compound, symmetry, case, theory, result, measured
AlB₅N₅P, "Cm, #8", -, PBE+D3(BJ), unit-cell parameter a 13.16 Å; lattice constant b 2.511 Å; unit-cell edge length c 10.71 Å; density ρ 2.115 g/cm³; average nearest-neighbor distance 1.522 Å; lattice angle β of the conventional cell 126.1 °, -
beta-NaFeO2-type MgN₂Si, -, -2% uniaxial strain along [100], PBE, unit-cell parameter a 5.203 Å; lattice constant b 6.555 Å; unit-cell edge length c 5.032 Å; density ρ 3.112 g/cm³; average nearest-neighbor distance 1.832 Å; shortest Mg nearest-neighbour distance 2.076 Å, "MgN2Si (Pna21): a = 5.271, b = 6.469, c = 4.984 Å (10 K, time-of-flight neutron powder diffraction, on the paper's own axes); unstrained MgN2Si (Pna21): density 3.12 g/cm³ (X-ray density, X-ray powder diffraction)"
NW, "P6₃mc, #186", +1.5% biaxial strain in the (0001) plane, PBEsol, unit-cell parameter a 2.930 Å; unit-cell edge length c 6.343 Å; density ρ 13.93 g/cm³; average nearest-neighbor distance 1.982 Å; shortest N nearest-neighbour distance 1.982 Å; d_max from N to its first coordination shell 2.068 Å, "unstrained NW (phase not stated): density 15940 kg/m³, or 15.94 g/cm³"
AlCo, "C2/m, #12", +2% biaxial strain in the (010) plane, PBE, unit-cell parameter a 8.644 Å; lattice constant b 3.804 Å; unit-cell edge length c 5.054 Å; density ρ 5.727 g/cm³; average nearest-neighbor distance 2.429 Å; shortest Co nearest-neighbour distance 2.408 Å, "unstrained Co0.4989Al0.4989 (alloy, B2, Pm-3m): density 6000 kg/m³ (polycrystal)"
ordered Ge₀.₅Si₀.₅O₂, "Cmmm, #65", -, r²SCAN, unit-cell parameter a 6.047 Å; lattice constant b 6.112 Å; unit-cell edge length c 2.776 Å; density ρ 5.332 g/cm³; average nearest-neighbor distance 1.804 Å; shortest Si nearest-neighbour distance 1.794 Å, -
GeN₂OSi, "Cm, #8", +3% biaxial strain in the (001) plane, PBE, unit-cell parameter a 5.858 Å; lattice constant b 9.475 Å; unit-cell edge length c 4.999 Å; density ρ 3.465 g/cm³; average nearest-neighbor distance 1.748 Å; shortest Si nearest-neighbour distance 1.681 Å, -
InMn₂NaTe₄, "I4̄2m, #121", -, PBE, unit-cell parameter a 6.607 Å; unit-cell edge length c 12.62 Å; density ρ 4.569 g/cm³; average nearest-neighbor distance 2.772 Å, -
rock-salt PbSe, Fm-3m, -, PBEsol, unit-cell parameter a 6.104 Å; density ρ 8.356 g/cm³; average nearest-neighbor distance 3.052 Å, "a = 6.12 Å (cubic, 298 K), density 8.15 g/cm³ (cubic)"
Al₃Co₈Zn₂, "R3c, #161", -, PBE, unit-cell parameter a 7.011 Å; unit-cell edge length c 22.06 Å, -
CrMoN₅Nb₃, "P3m1, #156", at 9 GPa, PBEsol, unit-cell parameter a 2.857 Å; unit-cell edge length c 13.79 Å; density ρ 8.461 g/cm³; average nearest-neighbor distance 2.137 Å; shortest Cr nearest-neighbour distance 2.066 Å; d_max from Cr to its first coordination shell 2.068 Å, -
AlNaSi, "P4/nmm, #129", +2.25% biaxial strain in the (001) plane, PBEsol, unit-cell parameter a 4.194 Å; unit-cell edge length c 7.198 Å; density ρ 2.047 g/cm³; average nearest-neighbor distance 2.748 Å; shortest Na nearest-neighbour distance 3.089 Å; d_max from Na to its first coordination shell 3.564 Å, "unstrained AlNaSi (P4/nmm): a = 4.119, c = 7.362 Å (polycrystal)"
Ba₃O₉Ti₂Zr, "Cmmm, #65", -1.6% uniaxial strain along [100], PBE, unit-cell parameter a 5.696 Å; lattice constant b 17.42 Å; unit-cell edge length c 4.141 Å; density ρ 6.006 g/cm³; average nearest-neighbor distance 2.172 Å; shortest O nearest-neighbour distance 1.969 Å, -
rock-salt BaSe, Fm-3m, at 0.5 GPa, r²SCAN, unit-cell parameter a 6.631 Å; density ρ 4.927 g/cm³; average nearest-neighbor distance 3.316 Å; shortest Ba nearest-neighbor distance 3.316 Å, "BaSe (cubic, Fm-3m) at ambient pressure: a = 6.6 Å (298 K), density 5.02 g/cm³ (298 K)"
LuScTa2O8, Cm, -3% uniaxial strain along [100], r²SCAN, unit-cell parameter a 12.75 Å; lattice constant b 3.968 Å; unit-cell edge length c 6.985 Å; density ρ 6.950 g/cm³; average nearest-neighbor distance 1.947 Å; shortest Lu nearest-neighbour distance 2.093 Å, -
HfWCN, P3m1, +1.5% uniaxial strain along [0001], PBEsol, unit-cell parameter a 2.965 Å; unit-cell edge length c 5.857 Å; density ρ 14.46 g/cm³; average nearest-neighbor distance 2.211 Å; shortest W nearest-neighbour distance 2.163 Å; d_max from W to its first coordination shell 2.192 Å, -
CNV₂, "P3̄m1, #164", -2% uniaxial strain along [0001], PBEsol, unit-cell parameter a 2.792 Å; unit-cell edge length c 10.28 Å; density ρ 6.124 g/cm³; average nearest-neighbor distance 2.058 Å; shortest V nearest-neighbour distance 2.049 Å; d_max from V to its first coordination shell 2.068 Å, -